DFT results

## YZnGa (P63mc), at 12 GPa
DFT (LDA) results
atomic volume: 16.8 Å3/atom

## rhombohedral Ga$_2$O$_3$ (gallia) (R3m), (0001) in-plane biaxial strain of -0.5%
optB88-vdW results
atomic volume: 10.7 Å3/atom
observed: unstrained Ga2O3 (C2/m): volume 10.44 Å³/atom (273 K, diffraction)

## trigonal Bi$_4$Sb$_2$Se$_3$ (P$\bar{3}$m1)
PBEsol+D3(BJ) results
atomic volume: 28.0 Å3/atom

## MgZn4Se3Te2 (Cm), -2% biaxial strain in the (001) plane
DFT (r2SCAN) results
atomic volume: 25.2 Å3/atom